cubic molybdenum triselenide (MoSe3) (space group No. 204)
functional: PET-OMAD-S (machine-learned potential)
cell volume per atom: 21.2 Å³/atom

tetragonal IrTi2 (space group No. 140)
functional: r²SCAN
cell volume per atom: 16.9 Å³/atom

hexagonal SnCuZr4C2 (space group No. 187)
functional: MACE-MPA-0 (machine-learned potential)
cell volume per atom: 17.1 Å³/atom

orthorhombic ordered AlTa0.5Nb0.5O4 (space group No. 71)
functional: r²SCAN
cell volume per atom: 10.3 Å³/atom

ScSbS (space group P4/nmm)
functional: vdW-DF-cx
cell volume per atom: 21.9 Å³/atom

Ta2WO8 (space group Cm)
functional: MS-PBEl
cell volume per atom: 14.1 Å³/atom

trigonal Cd5HgS3Se3 (space group No. 156)
functional: HSE06
cell volume per atom: 27.3 Å³/atom

orthorhombic tantalum monocarbide (TaC) (space group No. 63)
functional: LDA
cell volume per atom: 11.7 Å³/atom
measured: TaC (Fm-3m): volume = 11.04 Å³/atom (diffraction)